DFT results

HSE06@PBE predicts that Sr2SnZrO6 in Pmm2 (under an applied pressure of 12 GPa) has a calculated band gap of 5.21 eV.
PBE+D3 predicts that sillimanite (Al2SiO5) in Pnma (uniaxial strain ∥ [001]: +2%, transverse dimensions constant) has a calculated smallest direct gap of 5.036 eV. When unstrained Al2SiO5 (Pnma) is measured, the band gap is 9.1 eV (single crystal, XPS valence edge plus core-level electron energy loss onset).
DFT (PBE) predicts that Zr2TiSiO8 in I-4m2 (-2% biaxial strain parallel to (001)) has a calculated band gap of 3.50 eV.
DFT (PBE) gives Cd2SSe in P3m1 (+3% uniaxial strain along [0001]) an energy relative to the unstrained cell of 4.397 meV/atom and a uniaxial stress, positive in tension of 1.858 GPa.
r²SCAN+rVV10 gives epsilon-tantalum nitride in P-62m (-1.5% biaxial strain parallel to (10-10)) a density of states within about 0.2 eV of the Fermi level of 0.084 states/eV per atom.
PBE+U predicts that K3CoNi2F9 in C2/m has a net moment of 0.07 μB/atom.
rVV10 gives ReAu2Cl6 in R-3 (remark: not the ground state) an energy of formation of -0.49 eV/atom.
DFT (PBE) gives NbZrSi2O8 in I-4 an energy of formation of -2.75 eV/atom.
DFT (r2SCAN) predicts that NaBiTi2O6 in P4mm (remark: doubtful) has a mean electron mass of 0.85 m_e.
DFT (PBEsol) predicts that a sheet of TaS2 (on the lattice of TaSe2) has a mean distance to the nearest neighbour of 2.479 Å, a height between the outermost atoms of 2.976 Å and a mean distance from the S site to its 3 nearest neighbours of 2.479 Å.
DFT (PBEsol) gives CaCdAsBr in Pmm2 a calculated smallest direct gap of 1.416 eV.
MACE-MPA-0 (machine-learned potential) gives Nb3CP2 in P-3m1 a lowest optical phonon at the zone centre (negative if imaginary) of 38.11 cm⁻¹.
revPBE predicts that In3GaAl2N6 in Cm (ε_[100] = -1%, uniaxial) has a calculated smallest direct gap of 0.799 eV.
LAK predicts that Ag3Cu3Sn2 in P-6m2 has a density of states within about 0.2 eV of the Fermi level of 0.248 states/eV per atom.
PBEsol+SOC gives Cu3Au-type Pt3Zn a density of states within about 0.2 eV of the Fermi level of 0.911 states/eV per atom and a mean Fermi velocity of 3.622 10⁵ m/s.
DFT (PBEsol) predicts that Pb2BiVO6 in P4/mmm (under an applied pressure of 6 GPa) (remark: not the ground state) has a spin polarisation near the Fermi level of 76.70 % and a largest spin moment on one atom of 0.749 μB.